Simulation summary

GGA-PBE predicts that kesterite-type CZGeS has a formation enthalpy of -0.46 eV atom⁻¹.

In the lab, Bi2Hg3S2Cl8 (C2/m) shows a band gap of 3.26 eV (optical measurement). an optimally tuned hybrid with spin-orbit coupling predicts that Bi2Hg3S2Cl8 (space group No. 12) (structure relaxed with r2SCAN+rVV10) has a calculated minimum vertical gap between the valence and conduction bands of 4.19 eV.

As measured, MnFe2O4 (Fd-3m) has a band gap of 1.5 eV (nanostructure, 6 nm, diffuse reflectance). r2SCANh gives spinel MnFe2O4 (space group Fd-3m) (on the r2SCAN+U structure) a calculated band gap of 1.19 eV.

Experiment gives Cr5Si3 (I4/mcm) a volume of 12.18 Å³/atom (diffraction). vdW-DF2 gives Cr5Si3 (space group No. 140) a cell volume per atom of 12.4 Å³/atom.

r2SCAN+rVV10 predicts that dipotassium disilicate (space group No. 9) has a length of lattice vector a of 16.170 Å, a length of lattice vector b of 11.224 Å, a c-axis lattice parameter of 9.866 Å and a β of 115.75 degrees.

Experiment gives NaClO3 (P213) a bulk modulus of 24.6 GPa (isothermal). SCAN predicts that cubic sodium chlorate has a compression modulus of 33 GPa.

In experiments on YPtSb (F-43m), a = 6.538 Å (polycrystal, powder X-ray diffraction at room temperature). BEEF-vdW gives YPtSb (space group F-43m) a length of lattice vector a of 6.654 Å.

RPBE predicts that K3Nb2AsSe11 (space group No. 9) (remark: it relaxed far from the starting structure) has a calculated minimum vertical gap between the valence and conduction bands of 1.34 eV.

revPBE+D3 predicts that CoGa3 (space group No. 136) has a magnetic moment of 0.00 Bohr magnetons per atom.

Experiment gives CuGaS2 (I-42d) a = 5.355, c = 10.485 Å. vdW-DF-cx predicts that chalcopyrite CuGaS2 (space group I-42d) has a length of lattice vector a of 5.310 Å and a c-axis lattice parameter of 10.521 Å.

BLYP predicts that D022 vanadium trialuminide (space group No. 139) has a cell volume per atom of 15.2 Å³/atom.

In experiments on ZnMoO4 (P-1), the volume is 14.27 Å³/atom (diffraction). B3LYP gives alpha-zinc molybdenum oxide a cell volume per atom of 15.3 Å³/atom.

In experiments on YbS (Fm-3m), the zone-centre LO phonon is 272 cm⁻¹ (300 K). SCAN gives NaCl-type ytterbium(II) sulfide (remark: the same as without the splitting, since it is a metal in SCAN) a maximum phonon frequency at Γ with the non-analytical term correction of 232 1/cm.

Measurements on Ti3AlC2 (P63/mmc) find a shear modulus of 124 GPa, a Young's modulus of 304 GPa (polycrystal, fine-grained) and a Poisson's ratio of 0.2. vdW-DF3-opt2 predicts that titanium aluminium carbide 312 MAX phase has a G_iso of 131 GPa, an effective isotropic Young modulus Y of 310 GPa, an isotropic Poisson's ratio of 0.184, a c11 of 364 GPa, a c12 of 78.3 GPa and a c13 of 73.1 GPa.

When Sn2S3 (Pnma) is measured, the formation enthalpy is -263.59 kJ/mol (298 K). revPBE+D3 gives ottemannite Sn2S3 (space group Pnma) a formation enthalpy of -0.51 eV atom⁻¹.

Measurements on FeSb2O4 (P42/mbc) find a volume of 15.58 Å³/atom (diffraction). B3LYP predicts that schafarzikite (FeSb2O4) has a cell volume per atom of 16.9 Å³/atom.